Simulation summary

Formula  Symmetry  Case  measured  Method  Remark  Result
L10 NiFe  P4/mmm  at 15 GPa  -  LDA  without LO-TO splitting  ω_max(Γ) 336 cm-1
Pb2BiTaO6 (lead bismuth tantalum oxide)  Fm-3m  -  -  LDA  -  mh* (harmonic average over directions) 0.337 mₑ
ZrMoN2 (zirconium molybdenum nitride)  P-3m1  -4.5% biaxial strain in the (0001) plane, other dimensions held  -  PBE  -  average nearest-neighbour interatomic distance 2.168 angstrom; distance from zirconium to the closest atom in its first coordination shell 2.253 angstrom; longest Zr bond length in the first coordination shell 2.253 angstrom
Sr3Ni2As4  C2/c  -  -  PBE  -  ΔEf -0.59 eV per atom
hexagonal La2O3  P-3m1  +6.75% shear strain between [1-100] and [11-20]  -  PET-OMAD-S (machine-learned potential)  -  elastic strain energy 17.66 meV atom⁻¹; shear stress σs 3.436 GPa
HfO2  P42/nmc  -  -  PBEsol  -  frequency of the lowest Γ-point optical mode (negative values denote imaginary frequencies) 101.2 cm-1
PtPdCo2  C2/m  -  -  SevenNet-0 (machine-learned potential)  without LO-TO splitting  ω_max(Γ) 204 cm-1
ordered Sn2Si0.5Ge0.5P4  Pm  -  -  PET-OMAD-S (machine-learned potential)  -  ΔEf 0.20 eV per atom
Fe2PtNi intermetallic  Cmmm  -3% uniaxial strain along [001]  -  PBE  -  a 5.203 angstrom; lattice parameter b 7.522 angstrom; lattice constant c 2.567 angstrom; theoretical density 12.08 g/cm^3; average nearest-neighbour interatomic distance 2.567 angstrom; distance from nickel to the closest atom in its first coordination shell 2.567 angstrom
fcc cobalt  -  -0.5% biaxial strain in the (110) plane  Co (cubic close-packed (fcc), nanocrystalline, Fm-3m): ordered moment 1.8 μB (film, 21.6 nm, for Co, 300 K, SQUID magnetometry)  PBE  -  DOS within ~0.2 eV of EF 1.183 states/eV per atom; mean Fermi speed 3.682 10⁵ m/s; spin polarization near the Fermi level -74.55 %; maximum spin magnetic moment on a single atom 1.639 μB; elastic strain energy 0.785 meV atom⁻¹; average in-plane normal stress (+ tensile, − compressive) -2.204 GPa
GaAlPSb  P3m1  -  -  SevenNet-0 (machine-learned potential)  without LO-TO splitting  ω_max(Γ) 354 cm-1
HfNbV2O8 (hafnium niobium vanadium oxide)  P2  spins alternating (001) planes  -  PBE  -  net magnetization 0.03 μB per atom
ordered Ba0.5Sr0.5TiO3  Cm  -2% biaxial strain in the (001) plane  -  MACE-MPA-0+D3(BJ) (machine-learned potential)  without LO-TO splitting  ω_max(Γ) 781 cm-1
Hf2GeSiO8  Imm2  -  -  r²SCAN  -  ΔEf -3.01 eV per atom
NiRu3Si8 (nickel ruthenium silicide)  Pm-3m  -  -  PBE  -  DOS within ~0.4 eV of EF 0.456 states/eV per atom
ordered LiTa0.5Nb0.5O3  R-3  -  -  MACE-MPA-0 (machine-learned potential)  -  Voigt–Reuss–Hill shear modulus 95.42 GPa; isotropic Young's modulus in the Voigt–Reuss–Hill (VRH) scheme 233.7 GPa; elastic stiffness constant C11 266.2 GPa; elastic stiffness constant C12 56.08 GPa; elastic stiffness constant C13 94.56 GPa; elastic stiffness constant C33 250.2 GPa